Simulation summary

According to HSE06 hybrid DFT, InNaK2P2 [Ibam] has a magnetization M of 0.00 Bohr magnetons per atom. At the DFT (PBE) level, MgHo2Si2 [P4/mbm] (remark: 4f moments left out) shows a magnetization M of 0.00 Bohr magnetons per atom. According to r2SCAN meta-GGA, YbVO4 [I41/a] has a heat of formation of -3.06 eV atom⁻¹. According to r²SCAN+rVV10, AlGaGd2O6 [R-3] has a density of 7.93 g cm⁻³, an E_compound − E_competing phases of 30 meV atom⁻¹ and a cohesive energy per atom of 6.56 eV atom⁻¹. According to r2SCAN meta-GGA, cubic RhSrO3 has an atomic volume of 12.3 Å³ per atom. At the DD-r²SCANH with spin-orbit coupling level, TiOSe [Pmmn] shows a calculated band gap of 1.46 eV. According to r2SCAN meta-GGA, AgNaS [C2/m] has an atomic volume of 23.2 Å³ per atom. According to r2SCAN meta-GGA, Sc4Ru7SiAs5 [I4mm] has an atomic volume of 15.5 Å³ per atom. At the r2SCAN meta-GGA level, NbVNi [R-3m] shows a density of 8.08 g cm⁻³, an E_compound − E_competing phases of 0 meV atom⁻¹, a cohesive energy per atom of 5.43 eV atom⁻¹ and a Fermi-level density of states of 0.90 per eV per atom. According to r2SCAN meta-GGA, Th2PbO4F2 [P-3m1] has an atomic volume of 15.4 Å³ per atom. According to DFT (PBE), AlLi8As [P63mc] has a magnetization M of 0.00 Bohr magnetons per atom. Experiment gives W2BiNaO8 (alloy, I41/a) a band gap of 3.47 eV (optical absorption). According to HSE06 hybrid DFT, scheelite-type W2BiNaO8 [I-4] has a calculated band gap of 4.22 eV. According to DFT (PBE), Ti8O [P-3m1] has a density of 4.65 g cm⁻³, an E_compound − E_competing phases of 12 meV atom⁻¹, a cohesive energy per atom of 5.67 eV atom⁻¹ and a Fermi-level density of states of 0.75 per eV per atom. At the DFT (PBE) level, Eu4O3Cl2 [P-3m1] shows a magnetization M of 0.00 Bohr magnetons per atom. According to r2SCAN meta-GGA, Pd2RuZr6 [I4/mcm] has a shear elastic modulus of 12 GPa and a Young's modulus E of 35 GPa. According to r²SCAN+rVV10, ZnPbTeO6 [P42nm] has a bulk modulus B0 of 169 GPa.